[SevenNet-0 (machine-learned potential)] BeCu2I4 (I-42m, #121), (101) surface, d_slab = 21.0 Å: surface energy σ = 0.06 J/m^2
[HSE06+D3] La2HFCl4 (C2/m, #12): ΔE_mix vs. P63/mmc LaHCl2 and P63/mmc LaFCl2 = 2.332 meV/atom
[rev-vdW-DF2] MgBi2Te4 (R-3m, #166), two-dimensional structure, number of layers: 2: electron affinity = 4.30 eV
[PBEsol] Cd2ZnSSe2 (Cmc21, #36), (110) surface, d_slab = 18.6 Å: calculated bandgap = 0.79 eV
[optB88-vdW] ZrTiCoPd, (110)-cut slab, thickness ≈ 8 Å, indices referred to the ordered cell: WF = 3.61 eV
[HSE06] WAl12 (Im-3, #204), Zr on the Al site (Zr_{Al}), 1 of 24 replaced: substitution energy = -0.01 eV
[PBEsol] MnCo (Pmma), (100) surface, 7.8 Å film: surface energy σ = 3.28 J/m^2
[HSEsol] ordered Cd0.5Hg0.5S0.5Se0.5 (P3m1, #156), (11-20) surface, d_slab = 10.6 Å: calculated smallest direct gap = 1.732 eV
[MACE-MPA-0 (machine-learned potential)] SrPdAg4 (F-43m, #216), La on the Sr site (La_{Sr}), 1 of 4 replaced: substitution energy = -0.76 eV
[r²SCAN+rVV10] HfCoAl (P-62m, #189): ΔHf = -0.50 eV/atom
[PBEsol] Y5ScGa2O2 (Amm2): volume = 19.7 Å³ per atom
[PBEsol] MgRh2Ni (I-4m2, #119), neutral Mg antisite on the Ni site (Mg_{Ni}), 32 atoms/cell: electronic DOS in a window of about ±0.4 eV centered on the Fermi energy = 1.054 states/eV per atom
[SevenNet-l3i5 (machine-learned potential)] Nb2Te (C2/m, #12): volume = 21.4 Å³ per atom
[HSEsol] CsRbHOCl (Cm, #8), neutral interstitial O (O_{i}), 30 atoms/cell: calculated largest spacing between adjacent energy levels near the Fermi level = 4.364 eV, calculated energy gap between occupied and unoccupied states = 4.364 eV
[PBEsol+DMFT] beta-Nb2C (P-31m, #162), (10-10) surface, d_slab = 6.2 Å: maximum long-time d-shell magnetic moment in the paramagnetic phase = 0.102 μB, max. instantaneous d moment = 1.688 μB, quasiparticle mass enhancement = 1.093
[r2SCAN] Rb4K2Fe2O5 (Cm, #8), neutral O vacancy (V_{O}) (site 3 of 3), 26 atoms/cell: max. atomic spin moment ms = 3.240 μB
[PBEsol] Cu2SiTe3 (Cc, #9): volume = 25.4 Å³ per atom
[r2SCAN] Hf3TiZr8N4 (C2/m): volume = 17.8 Å³ per atom
[r2SCAN] Sr2Au3Ag (Cm, #8), (010) surface, d_slab = 9.4 Å: electronic DOS in a window of about ±0.2 eV centered on the Fermi energy = 0.360 states/eV per atom
[PBEsol] gamma′-Co4N, Zn on the Co site (Zn_{Co}) (12-fold site), 1 of 32 replaced: electronic DOS in a window of about ±0.4 eV centered on the Fermi energy = 1.140 states/eV per atom, electron spin polarization in an energy window around EF = -67.12 %, net μ_spin per cell = 46.41 μB, max. atomic spin moment ms = 1.951 μB
[HSE03] VPtSe3Te (Pm, #6), two-dimensional structure, number of layers: 2: max. atomic spin moment ms = 1.420 μB
[PBEsol] hexagonal YGaO3 (P63cm, #185), P on the O site (P_{O}) (site 3 of 4), 1 of 18 replaced: net μ_spin per cell = 1 μB, max. atomic spin moment ms = 0.260 μB
[PBEsol] Ru3Ir8 (C2/m, #12): volume = 13.8 Å³ per atom
[optB86b-vdW] Au2CuIn2Sn (P-4m2, #115): electronic DOS in a window of about ±0.4 eV centered on the Fermi energy = 0.374 states/eV per atom
[MS0] TiNb2C (Pmn21, #31): calculated bandgap = 0.00 eV
[r2SCAN] ScAg2Zn (P4mm, #99), neutral Sc vacancy (V_{Sc}), 32 atoms/cell: electronic DOS in a window of about ±0.4 eV centered on the Fermi energy = 0.531 states/eV per atom
[PBEsol] MnFe2ZnN (P4/mmm, #123), Cd on the Fe site (Cd_{Fe}), 1 of 12 replaced: c-axis lattice parameter = 3.688 Å, mean distance between the dopant and its 2 nearest neighbours = 2.105 Å, change in cell volume per atom = 3.619 %
[PBEsol] Mg2Ni3B (R-3m, #166), neutral interstitial B (B_{i}), 24 atoms/cell: electronic DOS in a window of about ±0.4 eV centered on the Fermi energy = 0.415 states/eV per atom
[PBEsol] RbSrSb (P4/nmm, #129): elastic stiffness coefficient c33 = 27.92 GPa, elastic stiffness coefficient c44 = 4.37 GPa, ν_VRH = 0.308, polycrystalline longitudinal sound velocity = 2.654 km/s, polycrystalline shear wave velocity = 1.398 km/s, Debye temperature from elastic constants = 131.5 K
[r2SCAN] L10 CoPt: volume = 13.4 Å³ per atom; vs experiment: volume 13.34 Å³/atom (diffraction)
[r2SCAN] HfAg3 (P4/nmm), (100) surface, 4.8 Å film: electronic DOS in a window of about ±0.2 eV centered on the Fermi energy = 0.552 states/eV per atom
[PBEsol] Bi2STeI2, neutral Bi vacancy (next to 3 I, 2 S and 1 Te) in a sheet, 36-atom cell: net μ_spin per cell = 1 μB, max. atomic spin moment ms = 0.277 μB